Computed values

According to r2SCAN+D3(BJ), ZrV2Se6 [P-31m] has a density ρ of 5.646 g/cc, an average nearest-neighbor distance of 2.535 Å, a lattice parameter a of 6.139 Å, a lattice parameter c of 6.011 Å and an average of the 6 shortest interatomic distances from the V site of 2.521 Å. According to HSE06, beta-MgMoO4 (-1.5% (001) biaxial strain) has a lattice parameter a of 10.14 Å, a unit-cell edge length b of 9.159 Å, a lattice parameter c of 7.090 Å, a density ρ of 3.879 g/cc, an average nearest-neighbor distance of 1.796 Å and a minimum first-shell coordination distance d_min of Mg of 2.014 Å. According to PBEsol, In3PtAu2 [P4/mmm] has a frequency of the lowest Γ-point optical mode (negative values denote imaginary frequencies) of 32.04 1/cm. According to r2SCAN+D3(BJ), C4S6 [P21/c] (-2% biaxial strain in the (010) plane) has a direction-averaged hole mass mh (harmonic mean) of 1.797 m_e. According to AM05, WCoGe [Pnma] (same cell size and shape as TiCoGe) has a D(E) averaged from about 0.4 eV below to about 0.4 eV above EF of 0.752 states/eV per atom. At the SOGGA level, MnGaAl3 [Imma] (FM) shows a D(E) averaged from about 0.2 eV below to about 0.2 eV above EF of 0.433 states/eV per atom, a spin polarization around the Fermi energy of -3.27 % and a largest local magnetic moment (spin contribution) of 0.649 μ_B. According to r2SCAN+SOC, KAc2OsSe6 [Fm-3m] has a D(E) averaged from about 0.2 eV below to about 0.2 eV above EF of 0.393 states/eV per atom, a largest local magnetic moment (spin contribution) of 1.705 μ_B and a maximum absolute site-resolved orbital moment m_orb of 0.116 μ_B. At the r2SCAN50 level, C6Br6 [P21/c] (biaxially strained by +1.5% in the (100) plane, cell otherwise fixed) shows a calculated band-gap energy of 6.27 eV. In the lab, unstrained MnCo2Ge (Heusler, Fm-3m) shows a saturation moment per atom of 1.23 μB. At the r2SCAN level, full-Heusler MnCo2Ge (+2% (111) biaxial strain) shows a total magnetic moment per atom of 1.26 μB per atom. According to RPA@r2SCAN, Sn4AlC2Se [P-6m2] has a ΔHf of 0.60 eV/atom. At the LC-ωPBE level, Ga6As3P2Sb [Cm] (+2% uniaxial strain along [001]) shows a calculated band-gap energy of 4.99 eV. Measurements on VCoSi (Pnma) find a volume of 12.23 Å³/atom (293 K, diffraction). At the r2SCAN+rVV10 level, VCoSi [F-43m] shows an average volume per atom of 12.9 Å³ per atom. According to r2SCAN, Fe6SiGe [P4/mmm] (ISPIN = 1) (remark: doubtful: it includes the strain energy of another functional's geometry) has a ΔE relative to the FM-initialized calculation of 650.7 meV per Fe atom. According to mTASK, B5P2AsSb2 [R3m] (R3m configuration, 12% heteroatomic pairs) has an electron effective mass of 0.32 m_e. According to GW (G0W0@HSE06), CB4Cl6O [R3m] has a calculated band-gap energy of 7.42 eV. Experimentally, VRu (Pm-3m) has a volume of 13.37 Å³/atom (diffraction). At the PBEsol level, B2 VRu shows an average volume per atom of 13.1 Å³ per atom.